rhombohedral Sn<sub>2</sub>GaNiO<sub>6</sub> in R3 by CHGNet 0.3.0 (machine-learned potential) → volume 11.7 Å³ per atom
tetragonal Au<sub>4</sub>NbMg<sub>3</sub> in P4/mmm, +2% biaxial strain in the (001) plane by WC (remark: doubtful: the k-mesh, or the interpolation on it, may be too coarse) → density of states within about 0.2 eV of the Fermi level 0.421 states/eV per atom
monoclinic TeSO<sub>4</sub> in C2/c, at 2 GPa by HSE06+BSE → binding energy of the lowest direct exciton 1.925 eV, energy of the lowest bright exciton 2.109 eV
orthorhombic TaZrN<sub>2</sub> in Pmma by DFT-HSE06 → lowest optical phonon at the zone centre (negative if imaginary) 100.7 cm⁻¹
CaMgO4 in P-1, P-1 order with 58% unlike pairs by TM (remark: doubtful: it includes the strain energy of another functional's geometry) → energy relative to the P21/c order 16.25 meV/atom
α-PbO2-type SnO<sub>2</sub>, +2.4% uniaxial strain along [001], other dimensions held by HSEsol → calculated smallest direct gap 2.760 eV, median energy of the optical transitions 10.43 eV [measured: SnO2 (Pbcn): band gap 3.74 eV (film, optical transmission)]
Hf2ReRh in P4/mmm by DFT (LDA) (remark: doubtful) → mean Fermi velocity 4.742 10⁵ m/s
rhombohedral AlNiAg<sub>2</sub>Sc<sub>4</sub> in R-3m by SevenNet-0 (machine-learned potential) → bulk modulus 77 GPa
rhombohedral CuInS in R-3m by PET-OMat-S (machine-learned potential) → formation energy -0.02 eV per atom
tetragonal ordered PbSn<sub>0.5</sub>Si<sub>0.5</sub>P<sub>2</sub> in I-4 by DFT-HSE06 → mean electron effective mass 0.28 electron masses
trigonal CrCsSO<sub>6</sub> in P312, spins 120° spiral by PBEsol+U → net magnetic moment 0.00 μB per atom
trigonal ordered Mo<sub>0.5</sub>W<sub>0.5</sub>S<sub>1.75</sub>Te<sub>0.25</sub> in P3m1 by GFN1-xTB (tight binding) (remark: doubtful: it relaxed to a cell whose proportions differ from the given one's by over 8%) → volume 17.4 Å³ per atom